In experiments on SiO2 (amorphous), the ionisation energy is 9.4 eV. Calculations on a (001)-oriented rutile-type SiO2 surface (4.0 Å film) with HSE06@PBE yield an ionization potential of 8.3 eV.

Calculations on the (100) surface of Ge3Si [C2/m] (6.5 Å film, hydrogen-capped) with DFT-r2SCAN yield an ionization potential of 4.8 eV.

With DFT-PBE, we obtain for an isolated sheet of HfSSe (remark: doubtful) an ionization potential of 5.6 eV.

Calculations on a (001)-oriented Ba2HfO4 surface [I4/mmm, no. 139] (20.4 Å film) with PW91 yield an ionization potential of 3.7 eV.

With WC, we obtain for a (10-10)-oriented In6AsP2Sb3 surface [P31m, no. 157] (13.4 Å film) an ionization potential of 4.6 eV.

With DFT-PBE, we obtain for a (100)-oriented BaCO3 surface [C2/m, no. 12] (10.1 Å film) an ionization potential of 5.2 eV.

Calculations on a (101)-oriented CdIn2Se4 surface [I-42m, no. 121] (10.6 Å film) with DFT-PBE yield an ionization potential of 5.8 eV.

Calculations on a (11-20)-oriented MgZnO2 surface [R3m, no. 160] (4.9 Å film) with DFT-PBE yield an ionization potential of 5.5 eV.

With optB88-vdW, we obtain for the (001) surface of GeSiO4 [P21] (14.3 Å film) an ionization potential of 8.3 eV.

Calculations on a sheet of ZrSnS4 [P2/m] (2 layers) with optB88-vdW yield an ionization potential of 6.6 eV.

Calculations on an isolated sheet of Bi2OS2 [P4/nmm, no. 129] (2 layers) with HSE06@PBE yield an ionization potential of 5.2 eV.

With DFT-PBEsol, we obtain for a (11-20)-oriented Li2NbBiO6 surface [R-3, no. 148] (7.8 Å film) an ionization potential of 7.0 eV.

With PBE0@PBE, we obtain for an isolated sheet of WMoS4 [Cm, no. 8] (2 layers) (remark: doubtful) an ionization potential of 5.9 eV.

With DFT (LDA), we obtain for a (010)-oriented monoclinic HfO2 surface [P21/c, no. 14] (5.2 Å film) an ionization potential of 4.0 eV.

With DFT-PBE, we obtain for a (11-20)-oriented In2PSb surface [R3m, no. 160] (8.8 Å film) an ionization potential of 4.8 eV.

Calculations on a (010)-oriented TiSnO4 surface [Cmmm, no. 65] (13.3 Å film) with DFT-PBEsol yield an ionization potential of 7.3 eV.

In experiments on SnO2 (P42/mnm), the ionisation energy is 8.6 eV. Calculations on a (001)-oriented rutile SnO2 surface (6.4 Å film) with HSE06@PBE yield an ionization potential of 8.3 eV.

In the lab, GaP (F-43m) shows an ionisation energy of 6.01 eV. Calculations on a (11-20)-oriented hexagonal GaP surface (3.8 Å film) with RPBE+D3 yield an ionization potential of 5.7 eV.

Measurements on the (110) surface of GaAs (F-43m) find an ionisation energy of 5.56 eV ((110) face). Calculations on a (110)-oriented ZB GaAs surface (8.2 Å film) with HSE06@PBE yield an ionization potential of 5.3 eV.

With PBE+D3(BJ), we obtain for an isolated sheet of InGaSe2 [R3m, no. 160] (1 layer) (remark: doubtful) an ionization potential of 6.0 eV.

Calculations on a (11-20)-oriented AlBAs2 surface [R3m, no. 160] (3.7 Å film) with DFT-PBE yield an ionization potential of 5.5 eV.

With DFT-r2SCAN, we obtain for a (11-20)-oriented La2ScAlO6 surface [R-3, no. 148] (11.1 Å film) an ionization potential of 6.2 eV.

When the (110) surface of ZnSe (F-43m) is measured, the ionisation energy is 6.82 eV ((110) face, photothreshold). Calculations on a (110)-oriented cubic ZnSe surface (11.9 Å film) with HSE06@PBE yield an ionization potential of 6.3 eV.

With DFT (LDA), we obtain for a (010)-oriented InScAl2O6 surface [P21/c, no. 14] (10.3 Å film) an ionization potential of 6.4 eV.

Calculations on the (11-20) surface of MgZn2S3 [R3m] (7.7 Å film) with DFT-PBE yield an ionization potential of 6.2 eV.

When Cu2SnS3 (Cc) is measured, the ionisation energy is 5.18 eV (powder, photoemission yield spectroscopy). Calculations on the (010) surface of Cu2SnS3 [Cc] (11.4 Å film) with DFT-PBEsol yield an ionization potential of 5.0 eV.

Calculations on an isolated sheet of BN [Fmm2, no. 42] (3 layers) with HSE06@PBE yield an ionization potential of 6.5 eV.

With rev-vdW-DF2, we obtain for an isolated sheet of In2SeS [R3m, no. 160] (1 layer) (remark: doubtful) an ionization potential of 6.4 eV.

Calculations on a (100)-oriented PbSbO2Br surface [I4mm, no. 107] (7.9 Å film) with RPBE yield an ionization potential of 5.4 eV.

Calculations on a (100)-oriented SnSi2Ge3 surface [I-4m2, no. 119] (8.2 Å film, hydrogen-capped) with HSE06@PBE yield an ionization potential of 4.7 eV.

With PBE0@PBE, we obtain for a (11-20) film of KO3Br (about 12 Å thick) an ionization potential of 7.9 eV.

Calculations on a (001)-oriented scheelite-type YAsO4 surface (8.4 Å film) with vdW-DF yield an ionization potential of 7.2 eV.